Crystal & Symmetry & Method & Remark & Formation energy [eV per atom] & measured \\
\hline
ilmenite-type NaNbO$_{3}$ & - & PBEsol & - & -2.61 & NaNbO3 (orthorhombic perovskite, Pbcm): formation enthalpy -1299 kJ/mol (powder, 298 K, oxide melt solution calorimetry with thermochemical cycle) \\
BeCdSSe & P3m1, trigonal & LDA & - & -0.71 & - \\
AlIn$_{2}$N$_{3}$ & P$\bar{3}$m1, trigonal & LDA & doubtful: it includes the strain energy of another functional's geometry & -0.61 & - \\
CP$_{2}$Sr & R$\bar{3}$m, rhombohedral & PBEsol & - & -0.01 & - \\
N$_{3}$Ta$_{2}$V & P$\bar{6}$2m, hexagonal & PBE & - & -1.11 & - \\
NbP & Cmcm & RPBE & - & -0.73 & - \\
ordered InSb$_{0.25}$P$_{0.75}$ & P$\bar{4}$3m, cubic & PET-OMAD-S (machine-learned potential) & - & -0.13 & - \\
In4As3Sb & I-42m & PET-OMAD-S (machine-learned potential) & - & -0.16 & - \\
ScInAl2N4 & P4mm & PBEsol & - & -1.04 & - \\
ordered InP$_{0.75}$As$_{0.25}$ & P$\bar{4}$m2, tetragonal & PBEsol & - & -0.20 & - \\
C$_{3}$Ta$_{2}$Zr & P$\bar{3}$m1, trigonal & PBE & doubtful: it includes the strain energy of another functional's geometry & -0.79 & - \\
AlCoPtTi & P4mm, tetragonal & PBE & - & -0.70 & - \\
A15 Nb3Ga & Pm-3n & PBEsol & - & -0.21 & - \\
HfPdSi & F-43m & PBEsol & - & -0.79 & - \\
N$_{4}$Nb$_{2}$TaTi & P4mm, tetragonal & r2SCAN & - & -1.31 & - \\
B$_{6}$Ta$_{2}$Zr & R$\bar{3}$m, rhombohedral & PBEsol & - & -0.85 & - \\
C$_{2}$HfSi & P$\bar{4}$m2, tetragonal & PBEsol & - & 0.02 & - \\
Al$_{5}$Mo$_{3}$ & P4/mmm, tetragonal & PET-OMat-S (machine-learned potential) & - & -0.12 & - \\
Al$_{2}$InN$_{3}$ & I$\bar{4}$m2, tetragonal & PET-OMAD-S (machine-learned potential) & - & -0.94 & - \\
Ta2NbB6 & R-3m & PBEsol & - & -0.74 & - \\
MoP & P-6m2 & PBE & - & -0.67 & - \\
ordered Mg$_{2}$Si$_{0.25}$Ge$_{0.75}$ & Pm$\bar{3}$m, cubic & PBEsol & - & -0.25 & - \\
CS$_{3}$Zn & R$\bar{3}$c, rhombohedral & r2SCAN & - & -0.08 & - \\
FeHfSi & Pnma, orthorhombic & PBEsol & - & -0.86 & - \\
Ge$_{2}$MoTi & P4mm, tetragonal & PET-MAD-S 1.6 (machine-learned potential) & - & -0.30 & - \\
GaInN$_{3}$Sc & P3m1, trigonal & r2SCAN & - & -0.73 & - \\
Zn4Se3S & P-43m & PET-OMAD-S (machine-learned potential) & - & -0.71 & - \\
TiGeSi & Fdd2 & r2SCAN & - & -0.44 & - \\
AlB2-type B$_{2}$Hf & P6/mmm, hexagonal & PBE & - & -1.02 & formation enthalpy -80 kcal/mol, or -1.16 eV/atom (298 K) \\
zinc-blende ZnSe & F-43m & r2SCAN+rVV10 & doubtful: it includes the strain energy of another functional's geometry & -0.82 & formation enthalpy -0.8525 eV/atom (α, 298.15 K, vapour pressure) \\
In2AlP2As & P3m1 & PBEsol & - & -0.29 & - \\
TiHfC2 & I41/amd & r2SCAN & - & -1.04 & - \\